First-principles data

With WC, we obtain for YScAlN₃ in P3m1, trigonal (+2.4% uniaxial strain along [1-100], other dimensions held) a theoretical minimum vertical band gap of 1.403 eV.
With DFT (LDA), we obtain for Ga₄PAs₃ in Amm2, orthorhombic a theoretical minimum vertical band gap of 0.683 eV. Experiment gives Ga4PAs3 (alloy, F-43m) a band gap of 1.72 eV (film, photoluminescence).
With PBE0@PBE, we obtain for Cs₂O in R-3m, rhombohedral (+3% shear strain between [0001] and [1-100]) a theoretical minimum vertical band gap of 3.040 eV. As measured, unstrained Cs2O (R-3m) has a smallest direct gap of 2.2 eV (powder, 4.2 K, optical absorption).
Calculations on Pb2HfTiO6 in P4/mmm with hybrid DFT (HSE06) yield a theoretical minimum vertical band gap of 2.841 eV.
Calculations on HgPSe₃ in C2/m, monoclinic (-1% biaxial strain in the (001) plane) with PBE0@PBE yield a theoretical minimum vertical band gap of 2.072 eV.
With HSE06@PBE, we obtain for tetragonal ZnF₂ (-3% uniaxial strain along [001]) a theoretical minimum vertical band gap of 6.081 eV. In experiments on unstrained ZnF2 (P42/mnm), the band gap is 7.0 eV.
With hybrid DFT (HSE06), we obtain for Pb₂SSe in Pmm2, orthorhombic (+1% uniaxial strain along [010]) (remark: doubtful: the step to a band edge, which was taken from another method's bands, may not hold here) a theoretical minimum vertical band gap of 1.002 eV. Measurements on unstrained PbS0.5Se0.5 (alloy, Fm-3m) find a band gap of 0.33 eV (300 K).
With PBE0@PBE, we obtain for CsRbClI in P4mm, tetragonal (-3.6% biaxial strain in the (001) plane, other dimensions held) a theoretical minimum vertical band gap of 6.022 eV.
With PBE0@PBE, we obtain for W₃MoO₁₂ in P4, tetragonal (-1% biaxial strain in the (100) plane) a theoretical minimum vertical band gap of 3.032 eV.
Calculations on TiSn2S3Se3 in P3m1 (+2.4% biaxial strain in the (0001) plane) with PBE+D3(BJ) yield a theoretical minimum vertical band gap of 0.323 eV.
Calculations on HfGeSi₂O₈ in I-4m2, tetragonal (-3% biaxial strain in the (001) plane) with DFT (PBE) yield a theoretical minimum vertical band gap of 1.952 eV.
Calculations on ScInAl₂N₄ in P-42m, tetragonal with rVV10 yield a theoretical minimum vertical band gap of 2.594 eV.
Calculations on MgSn5O6 in P4mm with HSE06@PBE yield a theoretical minimum vertical band gap of 2.135 eV.
With DFT (PBEsol), we obtain for CsKSe in F-43m a theoretical minimum vertical band gap of 2.312 eV.
Calculations on GaBP2 in P3m1 (+1.6% biaxial strain in the (0001) plane, other dimensions held) with DFT (LDA) yield a theoretical minimum vertical band gap of 0.866 eV.
Calculations on Cs2NaYCl6 in Fm-3m (at 1 GPa) with DFT (LDA) yield a theoretical minimum vertical band gap of 4.864 eV.
Calculations on LiTaO3 in Cmcm with WC yield a theoretical minimum vertical band gap of 3.746 eV. Experiment gives LiTaO3 (R3c) a smallest direct gap of 4.9 eV (298 K).
With GW (G0W0 from PBE), we obtain for In₃AlP₂As₂ in Cm, monoclinic a theoretical minimum vertical band gap of 1.263 eV.
With HSE06@PBE, we obtain for hexagonal GeO₂ a theoretical minimum vertical band gap of 5.133 eV. As measured, GeO2 (P3221) has a band gap of 6.6 eV (hexagonal, quartz type).
Calculations on NaBa4Bi3O in I4/mcm with DFT (LDA) yield a theoretical minimum vertical band gap of 0.653 eV.
Calculations on InGa₃Se₂S₂ in P3m1, trigonal (at 6 GPa) with GW (G0W0 from PBE) yield a theoretical minimum vertical band gap of 2.164 eV.
With PBE0@PBE, we obtain for SnHfO₃ in Pm-3m, cubic (at 3 GPa) a theoretical minimum vertical band gap of 3.370 eV.
Calculations on InGa₃Se₄ in P3m1, trigonal (on the lattice of InGa3S4) with PBE+D4 yield a theoretical minimum vertical band gap of 1.281 eV.
Calculations on GeBi4Te7 in P-3m1 with LDA (VWN) yield a theoretical minimum vertical band gap of 0.358 eV. As measured, it has a band gap of 0.21 eV (powder, temperature dependence of resistivity in the intrinsic region).
Calculations on Si₇Ge₄Sn₃ in Cm, monoclinic with MS2 yield a theoretical minimum vertical band gap of 0.749 eV.
Calculations on antifluorite Rb2Se in Fm-3m (at 4 GPa) with DFT (PBE) yield a theoretical minimum vertical band gap of 2.714 eV.
With DFT (PBEsol), we obtain for Zn₃S₂Se in P3m1, trigonal a theoretical minimum vertical band gap of 1.529 eV.
With HSE06@PBE, we obtain for a sheet of MoW3Se8 (+3% biaxial strain in its plane) a theoretical minimum vertical band gap of 1.614 eV.
Calculations on In₅AlP₆ in Pm, monoclinic with DFT (LDA) yield a theoretical minimum vertical band gap of 0.521 eV.
With DFT (PBEsol), we obtain for HfSnO₄ in P2₁/c, monoclinic (+1% uniaxial strain along [001]) a theoretical minimum vertical band gap of 2.520 eV.
Calculations on Ge₂ZrTiO₆ in P4/mmm, tetragonal (at 8 GPa) with DFT (PBE) yield a theoretical minimum vertical band gap of 1.566 eV.
Calculations on WMoS₂Se₂ in Pm, monoclinic with optB88-vdW yield a theoretical minimum vertical band gap of 1.132 eV. Experiment gives WMoS2Se2 (alloy, P63/mmc) an optical gap of 1.74 eV (nanostructure, UV-Vis absorbance).